DFT results

ClGaNiS$_2$ in Cc, monoclinic | r²SCAN+rVV10 | volume per atom 19.9 Å³/atom
IrPSb in P2$_1$3, cubic | r²SCAN+rVV10 | volume per atom 18.4 Å³/atom
GeSi6C7 in R3 | r2SCAN | volume per atom 10.6 Å³/atom
Ca$_{14}$H$_2$O$_{39}$Ti$_{13}$ in Pm, monoclinic | r²SCAN+U | volume per atom 11.6 Å³/atom
Al$_8$LaTh$_3$ in Pmmn, orthorhombic | r2SCAN | volume per atom 23.8 Å³/atom
Mg$_3$Sb$_2$ in P31m, trigonal | PBEsol | volume per atom 31.2 Å³/atom [experiment: Mg3Sb2 (P-3m1): volume 26.18 Å³/atom (diffraction)]
CuHf$_3$O$_{24}$V$_8$ in P-1, triclinic | HSE06 | volume per atom 13.2 Å³/atom
LiMoO$_3$ in P-1, triclinic | r²SCAN+rVV10 | volume per atom 10.4 Å³/atom